Compound & Space group & System & Method & Calculated band gap E$_g$ [eV] & experimental value \\
\hline
(110) ZnCo$_2$Ge surface & P4/mmm & 10.0 Å thick layer & v2-sregTM & 0.00 & - \\
ZnBeS$_2$ & - & (11$\bar{2}$0)-cut slab, ~7 Å thick ({110} of the parent cubic lattice), outermost S replaced by O & HSE03 & 3.60 & - \\
marrite (PbAgAsS$_3$) & - & (001) surface, 7.3 Å thick layer & HSE06 & 2.19 & - \\
(11$\bar{2}$0) Ta$_3$TiC$_2$Sn$_2$ surface & P3m1 & 8.0 Å thick layer & r2SCAN & 0.00 & - \\
(110) Ta$_2$CN surface & Cmc2$_1$ & 12.4 Å thick layer & HISS & 0.00 & - \\
Sn$_3$SiS$_4$Te$_4$ & P1 & - & HSE06+D3(BJ) & 1.86 & - \\
La$_8$P$_4$SeS$_2$ & C2/m & - & PBEsol & 0.00 & - \\
LaCuS2 & Pnma & - & PBEsol & 1.58 & - \\
Pt2SeSO8 & Amm2, no. 38 & - & PBE0-1/3 & 3.21 & - \\
Al$_2$Pd$_{11}$NiTa$_2$ & I4/mmm & - & PBEsol & 0.00 & - \\
LiAlSe2 & No. 33 & (010)-oriented surface, thickness t = 12.4 Å & MGGAC & 3.95 & bulk LiAlSe2 (Pna21): band gap = 3.6 eV (powder, optical band gap) \\
(110) RhIr$_4$ surface & I4/m & 12.8 Å thick layer & v2-sregTM & 0.00 & - \\